1. La₃₅YMo₆O₇₂ (No. 1): DFT-HSE06 calculated Eg 3.7 eV
2. K₂CaPbO₄ (No. 10): DD-r2SCANH with spin-orbit coupling calculated Eg 3.6 eV
3. Ba4Zr3O10 (I4/mmm): G0W0 with spin-orbit coupling calculated Eg 5.2 eV
4. orthorhombic MgSiN₂: DD-RSH-CAM calculated Eg 6.5 eV; vs experiment: band gap = 5.6 eV (wurtzite-type superstructure, orthorhombic, powder, X-ray absorption and emission spectroscopy)
5. Ge₂As₂Se₅ (No. 164): DD-RSH-CAM with spin-orbit coupling calculated Eg 0.5 eV
6. BaAlBO₄ (No. 5): DFT-r2SCAN calculated Eg 4.8 eV
7. KCaFe₄P₄ (No. 123): DFT-r2SCAN calculated Eg 0.0 eV
8. ordered MgTe₀.₈S₀.₂ (No. 82): DD-r2SCANH with spin-orbit coupling calculated Eg 3.9 eV
9. orthorhombic CsCaI₃ (No. 62): DFT-HSE06 calculated Eg 5.1 eV
10. AgAl₂AsSe₂ (No. 119): DFT-HSE06 calculated Eg 1.9 eV
11. AgZn₂AlSe₄ (No. 121): an optimally tuned hybrid with spin-orbit coupling calculated Eg 2.7 eV
12. Ba₁₅MnSn₈Te₂₄ (No. 1): HSEsol calculated Eg 2.0 eV
13. HgCd8Be7O16 (I-4): r2SCANh calculated Eg 1.9 eV
14. UFeB4 (Pbam): r2SCAN+rVV10 calculated Eg 0.0 eV
15. Au2In2TeSe3 (C2): DFT-HSE06 calculated Eg 1.3 eV
16. Bi7CrSi8O28 (P1): DFT-HSE06 calculated Eg 3.9 eV
17. CdSnP₂ chalcopyrite, start: r²SCAN: GW (G₀W₀@r2SCAN) calculated Eg 1.1 eV; vs experiment: band gap = 1.17 eV
18. MnSiO₃ (No. 15): r2SCAN+U calculated Eg 3.2 eV
19. CdSnSb2 (I-42d): DFT-r2SCAN calculated Eg 0.0 eV
20. ScZr3 (P63/mmc): r2SCAN+rVV10 calculated Eg 0.0 eV
21. SrAs2 (P21/m): DFT-HSE06 calculated Eg 0.0 eV
22. KPd3Hg2 (P6/mmm): DFT-r2SCAN calculated Eg 0.0 eV
23. CdSiSb2 (I-42d): HSEsol calculated Eg 1.0 eV
24. ordered Hg₀.₇₅Zn₀.₂₅S (No. 121), start: HSE06: GW (G₀W₀@HSE06) calculated Eg 1.3 eV
25. WCrB (No. 62): DFT-r2SCAN calculated Eg 0.0 eV
26. PbLa₃I₃ (No. 214): r2SCAN+rVV10 calculated Eg 0.0 eV
27. Hg₂Ge₂As₃P (No. 5): DFT-HSE06 calculated Eg 0.0 eV
28. LiBaAs (No. 187): HSE06 with spin-orbit coupling calculated Eg 1.2 eV
29. BaCa₂MgSi₂O₈ (No. 147): DFT-HSE06 calculated Eg 7.0 eV
30. Sr₂PdO₃ (No. 71): DFT-HSE06 calculated Eg 2.0 eV
31. CaZn₂F₆ (No. 60): DFT-HSE06 calculated Eg 7.0 eV
32. SrCeO₃ (No. 62): DFT-HSE06 calculated Eg 4.2 eV